Computed values

GGA-PBEsol gives rhombohedral Sb (at a pressure of 3 GPa) a cell length a of 4.265 Å, a lattice constant c of 10.70 Å, a theoretical density of 7.195 g/cm3, an average distance from each atom to its closest neighbor of 2.916 Å, a min. Sb–1NN distance of 2.916 Å and a distance from antimony to the furthest atom in its first coordination sphere of 2.916 Å. As measured, Sb (R-3m) at ambient pressure has a = 4.308, c = 11.274 Å (diffraction). As measured, Sb (α, R-3m) at ambient pressure has a density of 6684 kg/m³ (293 K). rigid-ion Morse (force field) predicts that Mg2Zn3O5 in Imm2 (-1.5% biaxial strain in the (001) plane) has a total energy per atom referenced to zero strain of 1.290 meV atom⁻¹ and a mean in-plane normal stress in the tension-positive convention of -1.215 GPa. PBE+D3(BJ) predicts that CdZn<sub>3</sub>S<sub>3</sub>Se in P3m1, no. 156 (+4.5% (0001) biaxial strain) has a calculated energy gap of 1.3 eV. GGA-PBEsol predicts that anti-CdI2-type Ti<sub>2</sub>O (at a pressure of 4 GPa) has a ρ<sub>0λ</sub> within the basal plane of 22.06 10⁻¹⁶ Ω m² and a ρλ product along [001] of 10.44 10⁻¹⁶ Ω m². GGA-PBEsol gives a sheet of HfSSe a conduction-band effective mass of 0.34 m_0. GGA-PBE predicts that GaAlAsSb in Pmm2 has a formation energy per atom of -0.3 eV per atom. r²SCAN gives KLaHfRuO<sub>6</sub> in F-43m, no. 216 a mean density of states in a window of roughly ±0.2 eV centred on E<sub>F</sub> of 0.237 states/eV per atom, a DOS spin polarization near E<sub>F</sub> of -100 % and a max. atomic spin moment m<sub>s</sub> of 1.439 μ_B. GGA-PBEsol gives Al<sub>2</sub>GaN<sub>3</sub> in P3m1, no. 156 a theoretical density of 4.258 g/cm3, an average distance from each atom to its closest neighbor of 1.904 Å, a cell length a of 3.136 Å, a lattice constant c of 15.18 Å and a mean Al-site bond distance (CN = 4) of 1.901 Å. GGA-PBEsol gives SrZrIn<sub>3</sub>Sn<sub>3</sub> in P4mm, no. 99 (remark: doubtful: it includes the strain energy of another functional's geometry) a formation energy per atom of -0.3 eV per atom. GGA-PBE predicts that ScYO<sub>3</sub> in R32, no. 155 has a softest optical mode frequency at q = 0 (negative if unstable) of 156.4 cm^-1. rVV10 gives SnGe<sub>4</sub>SeTe<sub>4</sub> in R3m, no. 160 (-2.4% (0001) biaxial strain) an atomic volume of 29 Å^3/atom. LDA predicts that Fe in I4/mmm, no. 139 has a mean density of states in a window of roughly ±0.4 eV centred on E<sub>F</sub> of 1.407 states/eV per atom and a max. atomic spin moment m<sub>s</sub> of 1.388 μ_B. In experiments on Fe (fcc, Fm-3m), the ordered moment is 0.7 μB (for Fe, metastable fcc phase).